tetragonal AgCaTeF (space group P4/nmm, #129), uniaxial strain ∥ [001]: -1% by GGA-PBEsol -> volume 20 Å^3/atom
tetragonal Ti$_2$HfPb$_3$O$_9$ (space group P4/mmm, #123), pressurized to 1.5 GPa by r²SCAN -> volume 13 Å^3/atom
CaIrO3-type Fe$_2$O$_3$, (010)-plane biaxial strain: -1.2% by r²SCAN -> volume 9 Å^3/atom [experiment: unstrained Fe2O3 (R-3c): volume 10.09 Å³/atom (diffraction)]
trigonal SbSeBr (space group P3m1, #156), P3m1-type order, 25% pairs of dissimilar atoms by r2SCAN+D3(BJ) -> volume 29 Å^3/atom
Pb3SnCd2Te6 (space group P-3m1), P-3m1 order with 17% unlike pairs by HSE -> volume 32 Å^3/atom
monoclinic Al$_5$NiAgBa (space group C2/m, #12), uniaxial strain ∥ [010]: +1.5% by PET-MAD-S 1.6 (machine-learned potential) -> volume 20 Å^3/atom
orthorhombic Pd$_2$RhY$_2$LaGe$_3$ (space group Amm2, #38) by mBEEF -> volume 20 Å^3/atom
tetragonal Ir$_5$Sc$_4$Y (space group P4/mmm, #123) by MACE-MPA-0 (machine-learned potential) -> volume 17 Å^3/atom